Simulation summary

According to PBE, Ba1 Te3 Zr1 in P63/mmc has a formation energy of -1.18 eV/atom.
According to PBEsol, MoB4 in Immm (+2% biaxial strain in the (001) plane) has a longest B–neighbour distance in the first coordination sphere of 1.950 Å and an εzz (z normal to the (001) plane) of -0.405 %.
According to PBE, Mo5 N6 Ta1 in C2/m (at p = 4 GPa) has an atomic volume of 10.1 Å³/atom.
According to rVV10, S3 Se1 W2 in P3m1 has a formation energy of -0.78 eV/atom.
According to PW91, Al5 Co1 W2 in P4/mmm (ε_[100] = +0.5%, uniaxial) has a N(E) within ~0.2 eV of EF of 0.410 states/eV per atom, a spin polarization near the Fermi level of -54.21 %, a largest local magnetic moment (spin contribution) of 1.241 Bohr magnetons, an E(ε) − E(0) of 0.169 meV atom⁻¹ and a uniaxial stress (tension positive) of 0.740 GPa.
As measured, Cl1 Tl1 (Pm-3m) has a bulk modulus of 23.6 GPa. According to PBE, Cl1 Tl1 in Fm-3m has a K0 of 19 GPa.
In experiments on Hg1 Sr1 (Pm-3m), the volume is 30.93 Å³/atom (diffraction). At the r2SCAN level, Hg1 Sr1 in Pm-3m shows an atomic volume of 31.4 Å³/atom.
At the PBE level, Pb2 S1 Se1 in R-3m shows a C33 of 74.16 GPa, a C44 of 41.22 GPa, an isotropic Poisson ratio (VRH) of 0.259, a longitudinal sound speed in the polycrystalline material of 3.386 km/s, a speed of sound (shear waves, polycrystal) of 1.931 km/s and an elastic-constant Debye temperature TD of 209.1 K.